Calculations on As2BaSr2 (P-3m1) with r2SCAN meta-GGA yield a lowest optical phonon at the zone centre (negative if imaginary) of 66.76 cm⁻¹.
With HSE06 hybrid DFT, we obtain for Mg3Hg3Se5Te (P3m1) a mean electron effective mass of 0.08 m_e.
Calculations on In2O6SnZn (R-3) with SCAN+rVV10 yield a calculated smallest direct gap of 1.620 eV.
Calculations on AgGeInSe4 (I-4) (+0.5% uniaxial strain parallel to [001]) with AM05 yield a volume of 26.2 Å³/atom.
Calculations on Ga4BSb5 (Imm2) with r2SCAN meta-GGA (remark: without LO-TO splitting) yield a highest zone-center phonon frequency of 528 cm-1.
Calculations on AgPtScZn (F-43m) with DFT (PBEsol) (remark: without LO-TO splitting) yield a highest zone-center phonon frequency of 239 cm-1.
With HSE06 hybrid DFT, we obtain for AlB4N5 (I-4m2) a calculated band gap of 4.72 eV.
Calculations on CsKSe (P4_2/mmc) with HSE06 hybrid DFT yield a volume of 45.0 Å³/atom.
With HSE12s, we obtain for BaGeSrZn (Amm2) a density of states within about 0.2 eV of the Fermi level of 0.514 states/eV per atom and a mean Fermi velocity of 2.284 10⁵ m/s.
With TM, we obtain for GeSn3Zr4 (P-43m) a formation energy of 0.61 eV/atom.
Experimentally, unstrained FeSi (cubic B20, P213) has a highest zone-centre phonon of 436 cm⁻¹ (Raman scattering). Calculations on CsCl-type iron monosilicide (biaxially strained by +3% in the (001) plane, cell otherwise fixed) with r2SCAN meta-GGA (remark: without LO-TO splitting) yield a highest zone-center phonon frequency of 288 cm-1.
Calculations on Cd3Hg3S2Se4 (P-3m1) with DFT (PBEsol) yield a lowest optical phonon at the zone centre (negative if imaginary) of -53.24 cm⁻¹.
Calculations on BiCaO6SbSr (R3) with r2SCAN meta-GGA yield a mean electron effective mass of 0.54 m_e.
Calculations on CdS6Se2Zn7 (P3m1) with PET-OMAD-S (machine-learned potential) yield an elastic constant C44 of 25.04 GPa, a Poisson's ratio (Hill average) of 0.315, a longitudinal speed of sound in a polycrystal of 4.864 km/s, a transverse speed of sound in a polycrystal of 2.528 km/s and an elastic Debye temperature of 307.1 K.
Calculations on Al4Mo2Sc (I4/mmm) with DFT (PBEsol) yield an elastic constant C33 of 313.4 GPa, an elastic constant C44 of 78.33 GPa, a Poisson's ratio (Hill average) of 0.238, a longitudinal speed of sound in a polycrystal of 7.269 km/s, a transverse speed of sound in a polycrystal of 4.259 km/s and an elastic Debye temperature of 554.5 K.
Calculations on LaNb2Al4 (I4/mmm) with MACE-MPA-0 (machine-learned potential) yield a shear modulus (Hill average) of 58.17 GPa, a Young's modulus (Hill average) of 147.3 GPa, an elastic constant C11 of 165.1 GPa, an elastic constant C12 of 78.61 GPa, an elastic constant C13 of 64.06 GPa and an elastic constant C33 of 202.0 GPa.
With r2SCAN meta-GGA, we obtain for AgGaHg2Te4 (I-42m) (-1.2% equibiaxial strain in (001)) an energy relative to the unstrained cell of 1.257 meV/atom and a mean in-plane stress, positive in tension of -0.520 GPa.
With PET-OMAD-S+D3(BJ) (machine-learned potential), we obtain for Al2Ga3InSb6 (C222) a volume of 28.6 Å³/atom.
Calculations on Ba2Y2Ag2S2TeSe3 (Cm) with PET-OMAD-S (machine-learned potential) yield a volume of 25.7 Å³/atom.
Calculations on AgAlS4Zn2 (I-42m) with r2SCAN meta-GGA yield a static dielectric constant of 8.3.
With r2SCAN meta-GGA, we obtain for La4N2S3 (C2/c) (-1.5% uniaxial strain parallel to [010]) a volume of 23.7 Å³/atom.
When MgO (periclase, Fm-3m) is measured, the density is 3581 kg/m³ (X-ray density). Calculations on MgO (F-43m) with DFT (PBEsol) yield a density of 2.798 g/cm³, a mean distance to the nearest neighbour of 1.981 Å, a lattice constant a of 4.574 Å and a mean distance from the Mg site to its 4 nearest neighbours of 1.981 Å.
With DFT (PBEsol), we obtain for MoTa10W (C2/m) (-0.75% equibiaxial strain in (001)) a density of states within about 0.4 eV of the Fermi level of 1.096 states/eV per atom, an energy relative to the unstrained cell of 1.690 meV/atom and a mean in-plane stress, positive in tension of -2.307 GPa.
Calculations on LaPPd5 (P4/mmm) with DFT (PBEsol) yield a phonon-limited resistivity at 300 K of 32.9 μΩ cm.